{"formula": "monoclinic ordered Hf0.5Zr0.5WN2O2", "sg": "Cm", "xc": "DFT (PBEsol)", "remark": "doubtful: the differences between the cells may be largely numerical noise or rounding", "me* [m_0]": 0.62}
{"formula": "rhombohedral AlYN2", "sg": "R3m", "case": "(11-20) face, 6.8-Å-thick slab", "xc": "HSE06 hybrid DFT", "ionization potential (IP) [eV]": 4.16}
{"formula": "Ge2Si", "sg": "Imma", "case": "neutral Si-on-Ge antisite (next to 2 Ge and 2 Si), 30-atom cell", "xc": "DFT (PBEsol)", "mean radial displacement of the defect's first coordination shell (positive outward) [angstrom]": -0.040, "greatest distance moved by any host atom [angstrom]": 0.041}
{"formula": "alpha-Si3N4", "xc": "r2SCAN+D4", "remark": "doubtful: it includes the strain energy of another functional's geometry", "ΔHf [eV atom⁻¹]": -1.38, "experimental value": "formation enthalpy = -828.7 kJ/mol, or -1.227 eV/atom (powder, 298.15 K, fluorine combustion calorimetry)"}
{"formula": "monoclinic Al3Ga2InP5N", "sg": "Cm", "xc": "PET-MAD-S 1.6 (machine-learned potential)", "GH [GPa]": 48.36, "Young's modulus (Voigt–Reuss–Hill average) [GPa]": 122.2, "frequency of the highest optical mode at Γ in the computed cell [cm^-1]": 616.7, "ΔH_mix relative to InGa2Al3P6 (P1) and InGa2Al3N6 (P1) [meV per atom]": 112.3, "ν_VRH": 0.263, "empirically estimated Vickers hardness [GPa]": 7.303}
{"formula": "monoclinic SnHf3Se3S5", "sg": "Cm", "xc": "PBE+D3(BJ)", "ΔHf [eV atom⁻¹]": -1.24}
{"formula": "tetragonal Fe2SrAs2", "sg": "I4/mmm", "case": "(101) face, 7.5-Å-thick slab", "xc": "DFT (PBE)", "magnetic moment [μB/atom]": 0.66}
{"formula": "triclinic ordered Si1.75Ge1.25N4", "sg": "P1", "case": "point defect Al_Ge (site 1 of 5), site fraction 1/5", "xc": "r2SCAN meta-GGA", "remark": "doubtful: the moment doesn't fit the electron count, so bands are partly filled on this k-mesh", "total spin moment per cell [Bohr magnetons]": 0.500, "maximum site-projected spin moment [Bohr magnetons]": 0.130}
{"formula": "monoclinic ordered In0.25Ga0.25Al0.5P", "sg": "Cm", "case": "(010) face, 5.9-Å-thick slab", "xc": "LAK", "electron affinity χ [eV]": 4.86}
{"formula": "cubic PdIr3", "sg": "Pm-3m", "xc": "DFT (PBEsol)", "calculated density [g/cc]": 20.01, "mean nearest-neighbour distance [angstrom]": 2.716, "a-axis length [angstrom]": 3.842, "average distance from Pd to its 12 nearest neighbors [angstrom]": 2.716, "average distance from Ir to its 12 nearest neighbors [angstrom]": 2.716}
{"formula": "monoclinic AlCuNi", "sg": "Cm", "case": "(010) face, 4.1-Å-thick slab", "xc": "r2SCAN meta-GGA", "remark": "doubtful: it includes the strain energy of another functional's geometry", "surface energy σ [J/m^2]": 2.01}
{"formula": "monoclinic PdPtSe4", "sg": "P2_1/c", "case": "(010) face, 8.9-Å-thick slab", "xc": "HSE06@PBE", "electron affinity χ [eV]": 4.40}
{"formula": "rock salt PbTe", "case": "(001) face, 6.4-Å-thick slab", "xc": "TPSS", "remark": "doubtful: it includes the strain energy of another functional's geometry", "surface energy σ [J/m^2]": 0.12}
{"formula": "cubic ordered Mg0.75Cd0.25", "sg": "Pm-3m", "xc": "MACE-MPA-0 (machine-learned potential)", "ΔHf [eV atom⁻¹]": -0.06, "experimental value": "CdMg3 (P63/mmc): formation enthalpy = -22.6 kJ/mol (298 K)"}
{"formula": "Ti2WSi5Ge", "sg": "C2", "xc": "DFT (PBEsol)", "average DOS within approximately ±0.4 eV of the Fermi level [states/eV per atom]": 0.309, "ΔH_mix relative to Ti2WGe6 (C222) and Ti2WSi6 (C222) [meV per atom]": 14.85}
{"formula": "rhombohedral ordered AlP0.4As0.6", "sg": "R3m", "case": "(11-20) face, 4.0-Å-thick slab", "xc": "vdW-DF2", "calculated Eg (direct) [eV]": 2.343}